First-principles data

1. 2H-GaS, ultrathin sheet, 3L: HSE06@PBE calculated smallest direct gap 2.826 eV; vs measured: bulk GaS (hexagonal, P63/mmc): smallest direct gap 3.05 eV
2. ZrTiO4 (zirconium titanium oxide) (I-4m2, no. 119), (100) surface plane, 5.9 Å thick film: hybrid DFT (HSE06) calculated smallest direct gap 4.303 eV; vs measured: bulk ZrTiO4 (alloy, Pbcn): band gap 3.65 eV (diffuse reflectance at room temperature)
3. GaAl3O6 (gallium aluminum oxide) (R-3, no. 148), (11-20) surface plane, 9.8 Å thick film: WC calculated smallest direct gap 3.408 eV; vs measured: GaAl3O6 (alloy, R-3c): band gap 7.88 eV (film, XPS energy-loss onset)
4. vacancy-ordered double perovskite Cs2SnCl6: HSE06@PBE calculated smallest direct gap 3.989 eV; vs measured: band gap 3.9 eV (vacancy-ordered double perovskite)
5. Rb2PdC2 (rubidium palladium carbide) (P-3m1, no. 164): HSE06@PBE calculated smallest direct gap 2.546 eV; vs measured: smallest direct gap 2.77 eV (powder, diffuse reflectance)
6. zinc-blende HgS, (110) surface plane, 16.6 Å thick film: DFT (PBE) calculated smallest direct gap 0.303 eV; vs measured: HgS (F-43m): optical gap 0.54 eV (film, absorption edge from transmission and reflection)
7. γ-InSe, ultrathin sheet, 2L: PBE+D3 calculated smallest direct gap 1.085 eV; vs measured: bulk InSe (rhombohedral, R3m): smallest direct gap 1.35 eV
8. GeO2, (001) surface slab, with a thickness of about 9 Å: hybrid DFT (HSE06) calculated smallest direct gap 3.567 eV
9. zinc-blende AlAs (F-43m), (110) surface, 18.2 Å film: DFT-LDA calculated smallest direct gap 1.504 eV; vs measured: bulk AlAs (F-43m): smallest direct gap 3.02 eV (at room temperature)
10. theta-Al2O3 (C2/m): HSE06@PBE calculated smallest direct gap 6.571 eV; vs measured: Al2O3 (α (sapphire), R-3c): band gap 8.8 eV
11. GeSb2Te4 (R3m, no. 160): vdW-DF-cx calculated smallest direct gap 0.212 eV
12. ZrSn2S6 (C2/m), sheet, 2 layers: HSE06@PBE calculated smallest direct gap 2.267 eV
13. GaAl2AsSb2 (Imm2, no. 44): DFT (PBEsol) calculated smallest direct gap 0.570 eV
14. AlP (aluminum phosphide), (110) surface slab, with a thickness of about 8 Å: hybrid DFT (HSE06) calculated smallest direct gap 2.568 eV
15. GeSiO4 (Pmn21), (100) surface, 7.0 Å film: HSE06@PBE calculated smallest direct gap 2.840 eV
16. SnGeTe2 (Cm, no. 8): HSE06@PBE calculated smallest direct gap 0.487 eV
17. beta-Ga2Se3 (Cc), (010) surface, 17.5 Å film: HSE06@PBE calculated smallest direct gap 2.156 eV; vs measured: bulk Ga2Se3 (β, Cc): band gap 1.98 eV (300 K, electrical)
18. Cs2TiCl4Br2 (Imm2, no. 44), (110) surface plane, 18.0 Å thick film: hybrid DFT (HSE06) calculated smallest direct gap 2.989 eV
19. ZnGa2S4 (zinc gallium sulfide), (101) surface slab, approximately 9 Å thick, indexed in the unit cell of the ordered structure: HSE06@PBE calculated smallest direct gap 3.216 eV
20. Ge3H, ultrathin sheet, bromine replacing the outermost hydrogen: DFT (r2SCAN) calculated smallest direct gap 0.203 eV
21. Ta2O5 (Pmmn): HSE06@PBE calculated smallest direct gap 4.496 eV; vs measured: Ta2O5 (Amm2): band gap 4.0 eV (powder, diffuse reflectance)
22. wurtzite SiC, (10-10) surface plane, H-terminated 10.7 Å slab: DFT-LDA calculated smallest direct gap 2.938 eV; vs measured: bulk SiC (cubic, F-43m): smallest direct gap 6.0 eV (300 K)
23. MgZnO2 (magnesium zinc oxide) (P3m1, no. 156), (11-20) surface plane, 8.2 Å thick film: HSE06@PBE calculated smallest direct gap 3.899 eV; vs measured: MgZnO2 (alloy, P63mc): band gap 4.5 eV (film)
24. Hf3ZrSe8 (P2/m), sheet, 2 layers: PBE+D3(BJ) calculated smallest direct gap 0.354 eV
25. chalcopyrite CuTlSe2, (110) surface plane, 6.2 Å thick film: hybrid DFT (HSE06) calculated smallest direct gap 0.838 eV
26. GaAl2N3 (gallium aluminum nitride), (010) surface slab, thickness ≈ 14 Å, indexed as {110} in the underlying cubic cell: DFT-LDA calculated smallest direct gap 2.657 eV
27. MgAl2S4 (magnesium aluminum sulfide) (R-3m, no. 166), ultrathin sheet, 1 layer thick: PBE+D3(BJ) calculated smallest direct gap 2.300 eV; vs measured: bulk MgAl2S4 (Pnma): band gap 4.14 eV (single crystal, 300 K, optical energy gap)
28. InAlP2, (11-20) film, about 8 Å thick ({110} on the underlying cubic axes), with N for the outermost P: HSE03 calculated smallest direct gap 1.546 eV
29. Bi2Te3 (bismuth telluride) (R-3m, no. 166), ultrathin sheet, 1 layer thick: PBE+D3 calculated smallest direct gap 1.258 eV; vs measured: bulk Bi2Te3 (R-3m): smallest direct gap 0.18 eV
30. In2TeS (Pmn2_1, no. 31): HSEsol calculated smallest direct gap 1.815 eV
31. Si3As3N (P6_3/m, no. 176), (0001) surface plane, 9.6 Å thick film: revTPSS calculated smallest direct gap 1.387 eV
32. In2AsSb (R3m), (11-20) surface, 4.5 Å film: DFT (PBEsol) calculated smallest direct gap 1.462 eV; vs measured: InAs0.50Sb0.50 (alloy, zinc blende, F-43m): band gap 0.11 eV (film, 5 K, magneto-infrared transmission)